Al3RuNb2 [P6_3/mmc] / r2SCAN / bulk modulus 179 GPa
ZnAl2GeN4 [Pmn21] / r2SCAN+rVV10 / bulk modulus 202 GPa
layered lithium trititanate / r2SCAN+rVV10 / bulk modulus 104 GPa
RhHfSi [Pnma] / r2SCAN / bulk modulus 203 GPa
In4SbP3 [P-43m] / r2SCAN+rVV10 / bulk modulus 63 GPa
Ho4AsS3 [Pm-3m] / r2SCAN / bulk modulus 101 GPa
WTaO5 [C2/c] / r2SCAN+U / bulk modulus 226 GPa
Li2O [Pnma] / r2SCAN / bulk modulus 81 GPa; vs lab value: bulk modulus = 188 GPa (anti-cottunite)
Na2La2TiW2O12 [R-3], no spin / r2SCAN / bulk modulus 101 GPa
Re2SbO6 [C2/c] / r2SCAN / bulk modulus 162 GPa
wurtzite TlAs / r2SCAN / bulk modulus 45 GPa
CrP [Pnma] / r2SCAN / bulk modulus 86 GPa
mullite-type Al2Fe2Bi2O9 / r2SCAN+U / bulk modulus 101 GPa
BaCu6P2 [P4/mmm] / r2SCAN / bulk modulus 83 GPa
corundum-type Ta2Mg4O9 / r2SCAN+rVV10 / bulk modulus 167 GPa
rock-salt YS [Fm-3m] / r2SCAN / bulk modulus 100 GPa; vs lab value: bulk modulus = 93 GPa (powder, high-pressure energy-dispersive XRD)
K4SnO4 [P-1] / r2SCAN / bulk modulus 39 GPa
iron thioaluminate [P-3m1] / r2SCAN+rVV10 / bulk modulus 43 GPa
SrMgCrP2O8 [P-1] / r2SCAN+U / bulk modulus 90 GPa
Zr4HfN5 [R-3m] / PBEsol / bulk modulus 269 GPa
Ge2Te3 [C2/m] / r2SCAN / bulk modulus 7 GPa
Bi2SbTe3 [P-3m1] / r2SCAN+D4 / bulk modulus 29 GPa
InCuLa [P-62m] / r2SCAN+rVV10 / bulk modulus 69 GPa
BaLi2SiTe4 [I-42m] / r2SCAN / bulk modulus 28 GPa
CaVO2 [I41/amd] / r2SCAN+U / bulk modulus 146 GPa
Ag4SiO4 [P42/n] / PBEsol / bulk modulus 76 GPa
Hg4K3F12 [Im-3] / r2SCAN+rVV10 / bulk modulus 61 GPa
GaCdSbS [Pmn2_1] / r2SCAN / bulk modulus 55 GPa
LaSc2O4 [Cmcm] / r2SCAN / bulk modulus 171 GPa
V3PaO6 [R3] / r2SCAN+U / bulk modulus 165 GPa
double perovskite ZrMgLa2O6 / r2SCAN+U / bulk modulus 148 GPa
Ga3Cu7Th2 [P2/m] / r2SCAN / bulk modulus 126 GPa